Calculated properties

When triclinic Hf3ZrO8 (P1) (+1.5% biaxial strain in the (001) plane) is calculated with HSE06@PBE, the computed band gap is 5.96 eV.

When rhombohedral EuNb3W3Sn5 (R-3m) is calculated with PBE+U, the largest spin moment on one atom is 6.700 μB.

When monoclinic Cu3Zn2Al5 (Cm) is calculated with PET-OMAD-S (machine-learned potential), the shear modulus (Hill average) is 32.60 GPa and the Young's modulus (Hill average) is 87.77 GPa.

We ran DFT (PBEsol) on Cs2NaSbCl6 double perovskite (Fm-3m) and found that its hole mass (harmonic mean over directions) is 2.060 m_e, its shear modulus (Hill average) is 10.78 GPa, its Young's modulus (Hill average) is 27.58 GPa, its elastic constant C11 is 43.31 GPa and its elastic constant C12 is 9.50 GPa.

We ran MACE-MPA-0 (machine-learned potential) on tetragonal Cu6InSn (P4/mmm) and found that its bulk modulus is 111 GPa.

When a sheet of GeSnSe4 (+3.2% biaxial strain in its plane) is calculated with DFT (PBE), the ionization energy is 6.09 eV.

When rhombohedral LaGaO3 (R-3c) (-1.2% biaxial strain in the (0001) plane) is calculated with DFT (PBE), the energy relative to the unstrained cell is 4.084 meV/atom and the mean in-plane stress, positive in tension is -4.279 GPa.

Measurements on Ir (Fm-3m) find a volume of 14.15 Å³/atom (diffraction). We ran DFT (PBE) on hcp Ir (P63/mmc) and found that its volume is 14.6 Å³/atom.

We ran PBE+D3(BJ) on hexagonal WMo2SnSe8 (P-6m2) and found that its density of states within about 0.4 eV of the Fermi level is 0.198 states/eV per atom.

When hexagonal W5Mo2N7 (P-6m2) (at 2 GPa) is calculated with r2SCAN meta-GGA, the lattice constant a is 2.856 Å, the lattice constant c is 20.18 Å, the density is 14.08 g/cm³, the mean distance to the nearest neighbour is 2.168 Å, the shortest distance from Mo to its first shell of neighbours is 2.234 Å and the longest distance from Mo to its first shell of neighbours is 2.244 Å.

We ran r2SCAN meta-GGA on rhombohedral Ba3WO6 (R-3) (-0.8% biaxial strain in the (0001) plane) (remark: doubtful) and found that its hole mass (harmonic mean over directions) is 3.669 m_e.

When tetragonal CsNaS (P4/nmm) is calculated with PBE0@PBE, the computed smallest direct gap is 4.194 eV.

We ran PET-OMAD-S+D3(BJ) (machine-learned potential) on GeSi2N4 (P21/m) and found that its energy of formation is -0.97 eV/atom.

When Ba2HfO4 (I4/mmm) is calculated with DFT (PBE) (remark: without LO-TO splitting), the top optical phonon is 523 cm-1.

Experimentally, LiCl (Fm-3m) has a highest zone-centre phonon of 201 cm⁻¹ (film, far-infrared transmission). When rock-salt LiCl (Fm-3m) (-1% uniaxial strain along [111]) is calculated with BLYP (remark: without LO-TO splitting), the top optical phonon is 125 cm-1.

We ran DFT-LDA on monoclinic SnGe5 (P21) and found that its energy of formation is 0.14 eV/atom.

We ran r2SCAN meta-GGA on tetragonal Na2HgI4 (I-4) (-1% biaxial strain in the (001) plane) and found that its mean electron mass is 0.55 m_e.

When orthorhombic WGa2B2 (Imm2) is calculated with DFT (PBEsol) (remark: doubtful), the density of states within about 0.2 eV of the Fermi level is 0.044 states/eV per atom.

When orthorhombic Sn2N2S (Immm) is calculated with DFT (PBEsol) (remark: without LO-TO splitting), the top optical phonon is 715 cm-1.

When Pb3HgS2Se2 (Cm) is calculated with PET-OMat-S (machine-learned potential), the lowest optical phonon at the zone centre (negative if imaginary) is 17.13 cm⁻¹.

When AuScSSe (R3m) is calculated with SevenNet-l3i5 (machine-learned potential) (remark: doubtful: it relaxed to a cell whose proportions differ from the given one's by over 8%), the bulk modulus is 28 GPa.

When rhombohedral Ge3SiO8 (R-3) (+0.8% uniaxial strain along [1-100]) is calculated with rigid-ion Morse (force field), the energy relative to the unstrained cell is 0.510 meV/atom and the uniaxial stress, positive in tension is 2.435 GPa.

We ran PBE+U on NaLiMn2O4 (Imma) and found that its largest spin moment on one atom is 4.280 μB.

As measured, TiO (cubic, Fm-3m) has a formation enthalpy of -519 kJ/mol, or -2.69 eV/atom (298 K). We ran r2SCAN meta-GGA on hexagonal TiO (P-62m) (remark: doubtful: it includes the strain energy of another functional's geometry) and found that its energy of formation is -2.81 eV/atom.